PBEsol predicts that a neutral Nᵢ center in FeNiB₂ (C2/m) (24-atom supercell) has a largest shift of a host atom of 0.321 Å.

RPBE+D3 predicts that the (110) facet of zinc-blende CdO (t_film = 5.5 Å) has an electron affinity of 4.5 eV.

PBEsol gives the (010) facet of Pb₃SSe₂ (Immm) (t_film = 6.0 Å) a surface energy of 0.2 J/m2.

SevenNet-l3i5 (machine-learned potential) predicts that Ta2AsP (Imm2) (remark: without LO-TO splitting) has a highest zone-center phonon of 338 cm-1.

HSE06@PBE gives a neutral In-on-Ga antisite in InGaS2 (P-6m2) (32-atom cell) a computed widest gap near the Fermi level of 1.825 eV and a computed gap between filled and empty levels of 1.825 eV.

WC predicts that the (100) surface of LaNi2B2C (I4/mmm) (7.5 Å film) has a density of states within about 0.2 eV of the Fermi level of 0.365 states/eV per atom.

vdW-DF2 gives 2H-GaS a volume of 25 Å³/atom. Measurements on GaS (P63/mmc) find a volume of 21.57 Å³/atom (diffraction).

HSEsol predicts that the (112̄0) facet of Y₂ScInN₄ (R3̄m) (t_film = 5.0 Å) has an ionization potential of 3.7 eV.

r²SCAN gives a nanosheet of PtS₂ (with +2% equibiaxial strain applied in the sheet plane) an electron affinity of 4.7 eV.

rev-vdW-DF2 gives a neutral Sb_Te center (site 4 of 5) in AlSb₂BiTe₅ (P3m1) (36-atom supercell) a mean outward shift of the defect site's first shell of neighbours of -0.060 Å and a largest shift of a host atom of 0.089 Å.

PBEsol gives GeHf₂O₆ (C2) (remark: doubtful) a hole mass (harmonic mean over directions) of 4.180 m_e.

SevenNet-0 (machine-learned potential) predicts that the (001) facet of theta-Al₂O₃ (t_film = 21.9 Å) has a surface energy of 1.3 J/m2. Experiment gives Al2O3 (phase not stated) a mean surface energy of 0.905 J/m² (face).

r²SCAN gives Ca3ZnF8 (Pm-3m) a volume of 13 Å³/atom.

PBE predicts that the (0001) facet of beta-Si₃N₄ (t_film = 7.3 Å) has an electron affinity of 3.9 eV. Experiment gives Si3N4 (amorphous) an electron affinity of 2 eV.

PBEsol gives the (110) facet of FeCo₂Pt₃ (P4/mmm) (t_film = 3.8 Å) a surface energy of 2.5 J/m2.

PBE predicts that the (112̄0) facet of InCu₂Sb (P6̄m2) (t_film = 10.5 Å) has a density of states within about 0.2 eV of the Fermi level of 0.434 states/eV per atom.

PBE+D3(BJ) predicts that a neutral V_Se center in Ga₄SeS₃ (Imm2) (32 atoms per supercell, pure elements as reference) has a formation energy of 2.7 eV.

PBEsol predicts that a neutral Sc_Mg center in MgScB₄ (Pmmm) (24 atoms per supercell, pure elements as reference) has a formation energy of -2.1 eV.

PBE predicts that the (0001) facet of Li₂AgP (P6₃/mmc) (t_film = 15.3 Å) has a work function of 2.1 eV.

MACE-MPA-0 (machine-learned potential) gives a N_O center in rutile GeO₂ (P4₂/mnm) (1 out of 16) a substitution energy of 4.4 eV.

PBE+D3(BJ) predicts that a nanosheet of 2H-WSSe (P6₃mc) (2 ML) has a hole mass (harmonic mean over directions) of 1.063 m_e.

PBEsol predicts that a Cd_Ga center (site 1 of 4) in Ga₄Al₂N₃P₃ (P3m1) (1 out of 12) has a lattice constant a of 3.491 Å, a lattice constant c of 17.54 Å, a mean distance from the doped site to its nearest neighbour of 2.209 Å and a change in volume per atom of 0.515 %.

PBEsol gives SnSiO4 (P2) a volume of 15 Å³/atom.

PBE predicts that the (100) facet of RbHg₂ (Imma) (t_film = 8.0 Å) has a work function of 1.8 eV.